First-principles data

shcherbinaite (vanadia) ((001) in-plane biaxial strain of +1%, no out-of-plane cell relaxation) was studied in DFT-HSE06, where its calculated direct band gap equals 3.725 eV. Experimentally, unstrained V2O5 (Pmmn) has a smallest direct gap of 2.3 eV (powder, diffuse reflectance). Within DFT (LDA), BiZnSrNa [F-43m, No. 216] is found to have a volume per atom of 27.2 Å³/atom. Within DFT-PBEsol, Co2Ti2Y [Fmmm, No. 69] is found to have a density of states within about 0.4 eV of the Fermi energy of 0.846 states/eV per atom. Within DFT-PBEsol, ZnLuPO [R-3m, No. 166] (remark: doubtful) is found to have an εs of 18.8. Al2RhTi [I4/mmm, No. 139] (at 4.5 GPa) was studied in DFT-HSE06, where its min. optical phonon freq. at Γ (imag. as negative) equals -304.4 cm⁻¹. ordered GaP0.625Sb0.375 [Pm, No. 6] was studied in DFT-r2SCAN (remark: without LO-TO splitting), where its ω_max(Γ) equals 372 cm⁻¹. Sc2Rh4CuPtB2 [I4/mmm] was studied in DFT-PBEsol, where its volume per atom equals 13.5 Å³/atom. NbHfK2O6 [Fm-3m, No. 225] was studied in DFT-PBEsol (remark: doubtful), where its electron-phonon coupling parameter equals 0.135 and its electron mean free path at room temperature equals 5.985 nm. copper gallium selenide [P3m1, No. 156] was studied in PET-OMat-S (machine-learned potential), where its ΔHf equals -0.41 eV/atom. In the lab, CuGaSe2 (I-42d) shows a formation enthalpy of -316.6 kJ/mol. Within DFT-r2SCAN, PbCaKRbO4 [P2/m, No. 10] is found to have an electron effective mass m* of 0.37 m0. Within DFT-HSE06, Ga2Co2Sr [I4/mmm, No. 139] is found to have a ΔHf of 0.01 eV/atom. Within SevenNet-0 (machine-learned potential), TaSi2 [Fddd] (+6.75% shear strain between [100] and [001]) is found to have an energy difference ΔE with respect to the unstrained lattice of 12.95 meV atom⁻¹ and a tangential stress of 4.201 GPa. Within DFT-PBEsol, Zn2PdMg [P4/mmm, No. 123] is found to have an electrical resistivity at 300 K of 6.5 μΩ cm. Within DFT (LDA), ordered W1.5Mo1.5Al [Pmm2, No. 25] is found to have a density of states within about 0.2 eV of the Fermi energy of 0.448 states/eV per atom. Within PET-OMat-S (machine-learned potential), NbMoAl10 [P312] (remark: without LO-TO splitting) is found to have an ω_max(Γ) of 373 cm⁻¹. ordered Na1.5Li0.5ZrSe3 [C2/m, No. 12] was studied in LAK (remark: doubtful: it includes the strain energy of another functional's geometry), where its ΔHf equals -1.49 eV/atom.